Computed values

LaTe2I2, sheet, on the lattice of HfTe2I2; DFT (r2SCAN); hole effective mass (harmonic mean over directions): 0.648 mₑ
InAl2F9 (indium aluminum fluoride) in P4/mmm, P = 6 GPa; mBJ; hole effective mass (harmonic mean over directions): 3.495 mₑ
2H-AlP; r²SCAN+D3(BJ); hole effective mass (harmonic mean over directions): 0.457 mₑ
NiPS3 in C2/m, -1% biaxial strain in the (001) plane; rev-vdW-DF2; hole effective mass (harmonic mean over directions): 0.738 mₑ; highest spin magnetic moment among all atomic sites: 1.025 Bohr magnetons; strain energy: 2.253 meV per atom; average in-plane stress (σ_xx + σ_yy)/2 (tensile > 0): -1.885 GPa; vs experimental value: unstrained NiPS3 (C2/m): ordered moment = 1.05 μB (for Ni, by neutron diffraction)
ScInYN3 (scandium indium yttrium nitride) in P-3m1; DFT (PBE); hole effective mass (harmonic mean over directions): 0.427 mₑ; G_VRH: 107.1 GPa; Young's modulus (Voigt–Reuss–Hill average): 265.5 GPa; elastic stiffness coefficient c11: 330.6 GPa; elastic stiffness coefficient c12: 97.91 GPa
Pb2CdI6 (lead cadmium iodide) in P3m1; DFT-LDA; hole effective mass (harmonic mean over directions): 0.653 mₑ; G_VRH: 8.35 GPa; Young's modulus (Voigt–Reuss–Hill average): 21.68 GPa; elastic stiffness coefficient c11: 34.90 GPa; elastic stiffness coefficient c12: 14.86 GPa
WMoTeSe3 in P1; DFT-LDA; hole effective mass (harmonic mean over directions): 1.084 mₑ
BiSbSe3 in Cm; r²SCAN+D3(BJ); hole effective mass (harmonic mean over directions): 0.359 mₑ
hexagonal ZnS, +3% strain applied along the [1-100] axis; DFT (PBE); hole effective mass (harmonic mean over directions): 0.452 mₑ; strain energy: 4.646 meV per atom; σ (uniaxial, tension positive): 2.631 GPa; vs experimental value: unstrained ZnS (P63mc): hole mass = 1.4 m_e (along c, top)
Ca-Mg-Bi compound CaMg2Bi2 in P-3m1, +1.5% strain applied along the [0001] axis; DFT (r2SCAN); hole effective mass (harmonic mean over directions): 0.156 mₑ; strain energy: 1.234 meV per atom; σ (uniaxial, tension positive): 0.905 GPa; vs experimental value: unstrained CaMg2Bi2 (P-3m1): hole mass = 0.46 m_e (single crystal, density-of-states mass from room-temperature Seebeck and Hall data)
LiBaP (lithium barium phosphide) in P-62m; PBE+D3(BJ); hole effective mass (harmonic mean over directions): 0.280 mₑ; G_VRH: 18.37 GPa; Young's modulus (Voigt–Reuss–Hill average): 47.80 GPa; elastic stiffness coefficient c11: 50.22 GPa; elastic stiffness coefficient c12: 32.68 GPa
HfZrSi2O8 in Pm, in the unit cell of HfZrTi2O8; DFT (PBEsol) (remark: doubtful); hole effective mass (harmonic mean over directions): 4.789 mₑ
Ca2SrP2O8 in R-3m, uniaxial ε_[0001] = +3.6%, ε_⊥ = 0; DFT (PBEsol) (remark: doubtful); hole effective mass (harmonic mean over directions): 1.996 mₑ
NaInI2O6 in Pc; DFT (PBEsol) (remark: doubtful); hole effective mass (harmonic mean over directions): 1.512 mₑ
InGaScAlO6 in Cm, ε_biax = +1.5% in the (001) plane; mBJ (remark: doubtful); hole effective mass (harmonic mean over directions): 3.140 mₑ
Cs2NaLaCl6 (cesium sodium lanthanum chloride) in P4/mmm, P = 8 GPa; DFT (r2SCAN) (remark: doubtful); hole effective mass (harmonic mean over directions): 3.472 mₑ
GeSe, 2D form; PW91; hole effective mass (harmonic mean over directions): 0.213 mₑ
ScYAl2O6 in P-3m1; DFT (PBEsol); hole effective mass (harmonic mean over directions): 1.145 mₑ
PbCdSSe in R3m, ε_biax = -1.5% in the (0001) plane; vdW-DF-C09; hole effective mass (harmonic mean over directions): 0.464 mₑ; strain energy: 3.499 meV per atom; average in-plane stress (σ_xx + σ_yy)/2 (tensile > 0): -1.614 GPa
SnGeS2 in P1; rev-vdW-DF2; hole effective mass (harmonic mean over directions): 0.408 mₑ; energy relative to the ordered Pmn21 structure: -3.354 meV per atom
MgCdTe2 (magnesium cadmium telluride) in P3m1; DFT-LDA; hole effective mass (harmonic mean over directions): 0.262 mₑ
LiLu4AlSe8 (lithium lutetium aluminum selenide) in F-43m, ε_biax = +2.4% in the (110) plane; DFT (PBE); hole effective mass (harmonic mean over directions): 0.372 mₑ
Zn2HgS2Se in Cm; PBEsol+D3(BJ); hole effective mass (harmonic mean over directions): 0.234 mₑ
PbGa2O4 in Cc, +1.5% biaxial strain in the (001) plane, other dimensions held; DFT (PBE) (remark: doubtful); hole effective mass (harmonic mean over directions): 2.916 mₑ
SnC (tin carbide) in R3m, ε_biax = +1.5% in the (0001) plane; DFT (r2SCAN); hole effective mass (harmonic mean over directions): 0.158 mₑ
ScBi2FeO6 (scandium bismuth iron oxide) in R3, ε_biax = +2% in the (0001) plane; DFT (PBEsol); hole effective mass (harmonic mean over directions): 3.223 mₑ; highest spin magnetic moment among all atomic sites: 3.937 Bohr magnetons; strain energy: 8.633 meV per atom; average in-plane stress (σ_xx + σ_yy)/2 (tensile > 0): 5.507 GPa
CdHgZn3S5 in R3m; DFT-LDA; hole effective mass (harmonic mean over directions): 0.348 mₑ
Ge2SeTe, 2D form, both in-plane lattice constants changed by +3%; r²SCAN+rVV10; hole effective mass (harmonic mean over directions): 0.288 mₑ; strain energy: 12.65 meV per atom; mean in-plane 2D stress (positive = tensile): 2.938 N/m
Ga2PAs in Cmm2, -1% uniaxial strain along [100]; DFT-LDA; hole effective mass (harmonic mean over directions): 0.139 mₑ
Zn3CdF8 (zinc cadmium fluoride) in Pm-3m; DFT (PBE); hole effective mass (harmonic mean over directions): 2.352 mₑ
trigonal Se in P3221, [1-100], [0001] shear strain component = +4.5%; r²SCAN+D3(BJ) (remark: doubtful: it relaxed to a cell whose proportions differ from the given one's by over 8%); hole effective mass (harmonic mean over directions): 0.347 mₑ; strain energy: 3.575 meV per atom; τ_shear: 0.911 GPa; vs experimental value: unstrained Se (trigonal, P3121): hole mass = 1.4 m_e (density-of-states)
sanmartinite (ZnWO4), ε_biax = +1% in the (001) plane; DFT (PBEsol) (remark: doubtful); hole effective mass (harmonic mean over directions): 2.117 mₑ